Computed values

In the lab, Nb2InC (P63/mmc) shows a band gap of 0 eV (a metal, no gap). Within vdW-DF3-opt2, Nb2InC [R3m, #160] is found to have a calculated band gap of 0.0 eV.
Ag2CdPbS2Se2 [Fmm2] (+3.6% shear strain between [100] and [010]) was studied in r²SCAN, where its density of states within about 0.2 eV of the Fermi level equals 0.090 states/eV per atom, its energy relative to the unstrained cell equals 0.670 meV/atom and its shear stress equals 0.220 GPa.
Ga4NP2Sb [P3m1] (+1% uniaxial strain along [1-100]) was studied in r²SCAN, where its lowest optical phonon at the zone centre (negative if imaginary) equals 47.32 cm⁻¹.
PtCu2Ga [P4/mmm, #123] was studied in r²SCAN, where its calculated band gap equals 0.0 eV.
Within PET-OMAD-S (machine-learned potential), HfAu2 [I4/mmm] is found to have a shear modulus (Hill average) of 36.16 GPa, a Young's modulus (Hill average) of 101.0 GPa, an elastic constant C11 of 177.7 GPa, an elastic constant C12 of 172.3 GPa, an elastic constant C13 of 125.7 GPa and an elastic constant C33 of 284.3 GPa.
Cs2HgIBr3 [Immm, #71] was studied in PBEsol, where its mean electron mass equals 0.53 electron masses.
Pt5Au [P-62m, #189] was studied in PBEsol, where its density equals 21.03 g/cm³, its mean distance to the nearest neighbour equals 2.742 Å, its lattice constant a equals 4.776 Å, its lattice constant c equals 4.686 Å and its mean distance from the Au site to its 12 nearest neighbours equals 2.805 Å.
Pb3CdTe4 [Pmmm, #47] (biaxially strained by -1% in the (001) plane) was studied in PBEsol (remark: without LO-TO splitting), where its top optical phonon equals 115 cm⁻¹.
HfTiSe2Te2 [P2/m, #10] (-1% uniaxial strain parallel to [010]) was studied in rVV10, where its lowest optical phonon at the zone centre (negative if imaginary) equals -108.5 cm⁻¹.
antiperovskite Ba3SnO [Pm-3m] was studied in PBEsol, where its longitudinal speed of sound in a polycrystal equals 3.666 km/s, its transverse speed of sound in a polycrystal equals 2.178 km/s and its elastic Debye temperature equals 227.8 K.
CaMgSn [Pnma, #62] was studied in vdW-DF-cx, where its density of states within about 0.4 eV of the Fermi level equals 0.180 states/eV per atom.
NbVMo2Se8 [Pmm2] was studied in PBEsol (remark: doubtful: it includes the strain energy of another functional's geometry), where its energy of formation equals -0.7 eV per atom.
Within r2SCAN+D3(BJ)-ATM, CsTiO6Cl [P312] is found to have a volume of 15 Å³ per atom.
Ba3MgO4 [P63/mmc] was studied in rigid-ion Morse (force field) (remark: doubtful: the cell is unstable against strain in DFT), where its elastic constant C11 equals -240.1 GPa, its elastic constant C12 equals 373.8 GPa, its elastic constant C13 equals 32.77 GPa, its elastic constant C33 equals 146.6 GPa and its elastic constant C44 equals 32.77 GPa.
Within HSE06, CdZn4Te5 [R3m, #160] is found to have a lowest optical phonon at the zone centre (negative if imaginary) of 27.13 cm⁻¹.
Within HSE06, Al3PAsSb [C2221, #20] (at 3 gigapascals) is found to have a calculated smallest direct gap of 1.787 eV.
Within r²SCAN, Hf4SnPbAs6 [I-42m] (+0.8% biaxial strain in the (100) plane) is found to have an energy relative to the unstrained cell of 2.113 meV/atom and a mean in-plane stress, positive in tension of 1.965 GPa.
Y2PdNiAl4 [Amm2, #38] was studied in r²SCAN, where its volume equals 18 Å³ per atom.
Na2HfBrI5 [I4mm, #107] was studied in PBEsol (remark: doubtful), where its hole mass (harmonic mean over directions) equals 0.900 m_e.
AuAlS2 [C2/c, #15] (+1.5% (001) biaxial strain, out-of-plane dimension fixed) was studied in PBEsol, where its calculated smallest direct gap equals 1.084 eV.
In experiments on ZnS0.5Te0.5 (alloy), the band gap is 2.36 eV. Zn2STe [R3m, #160] was studied in PBEsol, where its calculated band gap equals 0.3 eV.
BaSrFeTaO6 [F-43m, #216] was studied in LDA+U (remark: not the ground state), where its volume equals 13 Å³ per atom.
Within Stillinger-Weber (force field), 4H-ZnS (+1.2% uniaxial strain parallel to [11-20]) is found to have an energy relative to the unstrained cell of 0.513 meV/atom and a uniaxial stress, positive in tension of 0.711 GPa.
Experiment gives CuAlO2 (R-3m) a volume of 10.04 Å³/atom (diffraction). Within rev-vdW-DF2, 3R-CuAlO2 is found to have a volume of 10 Å³ per atom.